DFT results

Compound & Symmetry & System & Theory & Remark & Result & expt. \\
\hline
WS2 & - & sheet, two layers, turned 180°, S over a hollow & r2SCAN+rVV10 & - & valence band maximum below the vacuum level 5.47 eV & - \\
Zn2PBr & - & 2D form, two monolayers in the same orientation, bromine above zinc & RPBE & doubtful: the gap is so narrow that the bands may be crossed or inverted & calculated energy gap 0.14 eV & - \\
GaAlIn2N4 & Cm, no. 8 & SL with (m, n) = (1, 1) & HSE06@PBE & - & calculated energy gap 1.88 eV & - \\
Au3RbPI & P3m1, no. 156 & - & HSE06@PBE & - & calculated energy gap 0.52 eV & - \\
TiSe2 & - & sheet & r2SCAN & doubtful: it includes the strain energy of another functional's geometry & formation energy per atom -1.27 eV per atom & - \\
WMoP2SbAs & Cm & 1 + 1 superlattice & rSCAN & - & electronic density of states near the Fermi level (within about 0.4 eV) 0.393 states/eV per atom & - \\
NbTaK2O6 & R3m, no. 160 & - & PBE & - & atomic volume 13.2 Å³ per atom & - \\
Al2SeS & - & sheet, two layers, parallel, Se over Al & PBE & - & calculated energy gap 1.72 eV & - \\
cubic perovskite caesium lead fluoride & - & - & PBEsol & - & atomic volume 22.8 Å³ per atom & volume 22.12 Å³/atom (diffraction) \\
Zn2HgCdS2Se2 & P3m1, no. 156 & SL with (m, n) = (2, 2) & r2SCAN & - & density 5.708 g/cm^3; ⟨d_NN⟩ 2.419 Å; lattice parameter a 4.080 Å; lattice parameter c 26.88 Å; average nearest-neighbor distance around Hg (CN = 4) 2.576 Å; average nearest-neighbor distance around Cd (CN = 4) 2.561 Å & - \\
C & - & sheet & PBE & doubtful & WF 4.25 eV & - \\
GeSSe & - & 2D form & r2SCAN+D3(BJ) & doubtful: it includes the strain energy of another functional's geometry & formation energy per atom -0.19 eV per atom & - \\
GaS & - & sheet, two layers, turned 180°, S over a hollow & PBE+D3(BJ) & - & valence band maximum below the vacuum level 5.97 eV & - \\
GaInPSb & P3m1, no. 156 & - & PBEsol & - & electronic density of states near the Fermi level (within about 0.4 eV) 0.187 states/eV per atom & - \\
VSSe & - & 2D form, bilayer, 180° twist, Se on top of Se & revPBE & - & total magnetic moment per atom 0.20 μB/atom & - \\
GaInAs2 & P-4m2, no. 115 & - & PBE+D3 & - & calculated energy gap 0.00 eV & Ga0.5In0.5As (alloy, F-43m): band gap 0.72 eV (polycrystal, 300 K, direct, n = 5e16 to 2.5e18 cm-3, photoconductivity) \\
GaTe & - & sheet, two layers, turned 180°, Te over Ga & PBE+D3(BJ) & - & valence band maximum below the vacuum level 4.88 eV & - \\
Au4Na2KCs & Pmmm, no. 47 & SL with (m, n) = (1, 1) & PBE & - & density 7.213 g/cm^3; ⟨d_NN⟩ 3.187 Å; lattice parameter a 3.858 Å; unit-cell parameter b 7.716 Å; lattice parameter c 7.780 Å; average nearest-neighbor distance around Cs (CN = 14) 3.763 Å & - \\
NbTaN2 & P321, no. 150 & - & PBEsol & - & atomic volume 11.2 Å³ per atom & - \\
Pb2CSi & P-4m2, no. 115 & - & r2SCAN & - & electronic density of states near the Fermi level (within about 0.4 eV) 0.218 states/eV per atom & - \\
BiIn2SbSe4 & C2/m, no. 12 & - & PBEsol & - & average nearest-neighbor distance around Se (CN = 6) 2.987 Å & - \\
tungsten(IV) telluride & - & 2D form & PBE & - & valence band maximum below the vacuum level 4.68 eV & - \\
Ge2Sb2S5 & - & 2D form, bilayer, 180° twist, S on top of S & rev-vdW-DF2 & - & valence band maximum below the vacuum level 5.70 eV & - \\
SnGeSeS & Pm, no. 6 & SL with (m, n) = (1, 1) & CHGNet 0.3.0 (machine-learned potential) & doubtful: it relaxed to a cell whose proportions differ from the given one's by over 8% & atomic volume 25.3 Å³ per atom & - \\